Cd3SSe2 [P3m1]; DFT (PBE) (remark: doubtful); ε_∞ (isotropic average) 8.583; mean long-wavelength refractive index 2.930
wurtzite cadmium sulfide; DFT (PBE) (remark: doubtful); ε_∞ (isotropic average) 6.191; mean long-wavelength refractive index 2.488 [observed: electronic permittivity = 5.23, refractive index = 2.6 (at 530 nm)]
rock-salt silver chloride, [001] axis strained uniaxially by +1.6%; DFT-LDA; ε_∞ (isotropic average) 5.373; mean long-wavelength refractive index 2.318; refractive index difference n_e − n_o -0.041 [observed: unstrained AgCl (Fm-3m): electronic permittivity = 3.9, refractive index = 2.0622 (at 589.3 nm)]
rock-salt lithium chloride [Fm-3m], (001)-plane biaxial strain: -2%; DFT-LDA; ε_∞ (isotropic average) 3.138; mean long-wavelength refractive index 1.771; refractive index difference n_e − n_o 0.007 [observed: unstrained LiCl (Fm-3m): electronic permittivity = 2.78; unstrained LiCl (NaCl type, Fm-3m): refractive index = 1.662 (at 589 nm, 291 K)]
zinc-blende GaP [F-43m]; PBE+D3(BJ); ε_∞ (isotropic average) 10.36; mean long-wavelength refractive index 3.219; refractive index difference n_e − n_o 0.000 [observed: electronic permittivity = 9.11, refractive index = 3.45 (at 560 nm)]
GaAlP2 [P-4m2], same cell size and shape as GaAlAs2; DFT (PBE) (remark: doubtful); ε_∞ (isotropic average) 10.38
Ga2AlPAs2 [P3m1], (0001)-plane biaxial strain: -1%; DFT (PBE) (remark: doubtful); ε_∞ (isotropic average) 11.29
GeSi3O8 [C2/m], -1% biaxial strain in the (100) plane; DFT (PBE); ε_∞ (isotropic average) 3.632; mean long-wavelength refractive index 1.906
HfSe2 (hafnium diselenide) [P21/c], (100)-plane biaxial strain: -1%; DFT (PBE) (remark: doubtful); ε_∞ (isotropic average) 13.58; mean long-wavelength refractive index 3.685 [observed: unstrained HfSe2 (P-3m1): electronic permittivity = 8.05 (in the basal plane, infrared reflectivity), refractive index = 2.84]
Cd2SeS [Pmn21], (001)-plane biaxial strain: +1.5%; DFT (PBE) (remark: doubtful); ε_∞ (isotropic average) 7.548; mean long-wavelength refractive index 2.747 [observed: Cd2SeS (alloy, P63mc): refractive index = 2.35 (film, transmission)]
HfSiC2 [P63mc], (0001)-plane biaxial strain: -1.6%; r2SCAN meta-GGA (remark: doubtful); ε_∞ (isotropic average) 11.73
K2NaGaAs2 [Ibam], (001)-plane biaxial strain: -1%; DFT (PBEsol) (remark: doubtful); ε_∞ (isotropic average) 7.776; mean long-wavelength refractive index 2.789